DFT results

ScNaTe2 (space group P-421m, no. 113), on the lattice of ScAgTe2; MS-B86bl; computed min. direct gap 0.837 eV
α-tellurium dioxide (space group P41212, no. 92), -3% biaxial strain in the (110) plane, other dimensions held; HSE06; computed min. direct gap 4.135 eV [observed: unstrained TeO2 (alpha-TeO2 (paratellurite), P41212): smallest direct gap 3.79 eV (powder, diffuse reflectance spectroscopy)]
ScInW2N6 (space group Pm, no. 6), -3% biaxial strain in the (100) plane, other dimensions held; LDA; computed min. direct gap 1.392 eV
BaMg2As2 (space group I4/mmm, no. 139), on the lattice of BaMg2P2; B1WC; computed min. direct gap 1.707 eV
chalcopyrite magnesium silicon arsenide; evGW0@r2SCAN; computed min. direct gap 1.861 eV [observed: band gap 1.83 eV]
Ti4Ni4In2BiSb (space group I-4), -1% biaxial strain in the (001) plane; HSE06; computed min. direct gap 0.559 eV; strain-induced change in total energy 2.803 meV per atom; mean in-plane normal stress in the tension-positive convention -2.634 GPa
alpha-quartz silicon dioxide (space group P3221, no. 154); HSE06; computed min. direct gap 8.012 eV [observed: SiO2 (P42/mnm): optical gap 8.75 eV (single crystal, 290 K, optical absorption threshold)]
CdZnS2 (space group R3m, no. 160), -0.8% uniaxial strain along [0001]; r2SCAN0; computed min. direct gap 3.429 eV
CsKCaBrI3 (space group Imm2); HISS; computed min. direct gap 5.247 eV
In2PAs (space group P21/m, no. 11); HSE06; computed min. direct gap 0.938 eV
CaAg2GeS4 (space group I222), +1.5% uniaxial strain along [100]; GW (G0W0@HSE06); computed min. direct gap 2.228 eV
scheelite-type barium molybdate (space group I41/a, no. 88), +1.5% biaxial strain in the (001) plane; TPSSh; computed min. direct gap 5.072 eV [observed: BaMoO4 (I41/a): optical gap 4.43 eV (at an unstated temperature, by optical absorption, on a single crystal)]
SrTiSi2O7 (space group Cmcm, no. 63), +1.5% uniaxial strain along [001]; evGW0@r2SCAN; computed min. direct gap 7.665 eV
SrMg2Se3 (space group Immm, no. 71); HSE06; computed min. direct gap 2.738 eV; directional harmonic mean hole mass ⟨1/m_h*⟩⁻¹ 0.391 m₀
AuSbS2 (space group Pm); PBE0; computed min. direct gap 2.195 eV
CdZn3Hg2S5Se (space group Cm), +3.6% biaxial strain in the (001) plane; HSE06; computed min. direct gap 1.312 eV; strain-induced change in total energy 20.54 meV per atom; mean in-plane normal stress in the tension-positive convention 3.834 GPa